Computed values

At the r2SCAN+rVV10 level, K3Ce3TiSe8 [R-3m] shows a volume per atom of 31.4 Å³ per atom.

According to r2SCAN+rVV10, monoclinic La6Bi2AsTe3 [C2/m, no. 12] has a volume per atom of 33.9 Å³ per atom.

According to r²SCAN, YGaO3 [P63/mmc] has a volume per atom of 12.4 Å³ per atom.

At the r²SCAN level, monoclinic Rb2Na(O2)4 [C2/m, no. 12] shows a volume per atom of 17.2 Å³ per atom.

According to r²SCAN, orthorhombic ordered LaIn0.5Al2.5 [Amm2, no. 38] has a volume per atom of 23.2 Å³ per atom.

At the r²SCAN level, Y2CuZn5 [Cmcm] shows a volume per atom of 18.2 Å³ per atom.

Experimentally, Cr3GeN (P-421m) has a volume of 11.59 Å³/atom (diffraction). At the r²SCAN level, Cr3GeN [P-421m] shows a volume per atom of 12.6 Å³ per atom.

According to r2SCAN+rVV10, Hg3NbF6 [P-31m] has a volume per atom of 16.4 Å³ per atom.

At the r²SCAN level, orthorhombic KNa3In9 [Cmce, no. 64] shows a volume per atom of 28.0 Å³ per atom.

At the r²SCAN level, orthorhombic BaCa14Y [Amm2, no. 38] shows a volume per atom of 43.5 Å³ per atom.

At the r²SCAN level, rhombohedral Nb2Fe3Ni [R-3m, no. 166] shows a volume per atom of 13.3 Å³ per atom.

When PuBr3·6H2O (P2/c) is measured, the volume is 12.68 Å³/atom (141 K, diffraction). At the r2SCAN+rVV10 level, PuBr3·6H2O [P2/c] shows a volume per atom of 12.3 Å³ per atom.

At the r2SCAN+rVV10 level, cubic Fr2SbBr6 [Fm-3m, no. 225] shows a volume per atom of 35.8 Å³ per atom.

According to r2SCAN+rVV10, orthorhombic Rb2Np2Se5 [Cmce, no. 64] has a volume per atom of 29.0 Å³ per atom.

According to r²SCAN, BaCu3P3 [Pm-3n] has a volume per atom of 18.9 Å³ per atom.

According to r2SCAN+rVV10, C14H4N4O2S2 [P21/c] has a volume per atom of 11.0 Å³ per atom.

At the r²SCAN level, Y2RuGa [P4/mmm] shows a volume per atom of 21.1 Å³ per atom.

At the r2SCAN+rVV10 level, triclinic C14H12Co3N2O12 [P-1, no. 2] shows a volume per atom of 9.1 Å³ per atom.

According to r²SCAN, hexagonal URu6P4 [P-6m2, no. 187] has a volume per atom of 14.0 Å³ per atom.

In experiments on C6H10Cl2N2O (P-1), the volume is 10.05 Å³/atom (190 K, diffraction). At the r2SCAN+rVV10 level, C6H10Cl2N2O [P-1] shows a volume per atom of 9.7 Å³ per atom.

At the r²SCAN level, tetragonal Rh2CuSi [P4/mmm, no. 123] shows a volume per atom of 12.6 Å³ per atom.

At the r²SCAN level, CaTiS3 [Pnma] shows a volume per atom of 19.9 Å³ per atom.

According to r2SCAN+rVV10, triclinic C10H16N10OS2 [P-1, no. 2] has a volume per atom of 10.0 Å³ per atom.

According to r2SCAN+rVV10, AgSbBr6 [P42/m] has a volume per atom of 29.6 Å³ per atom.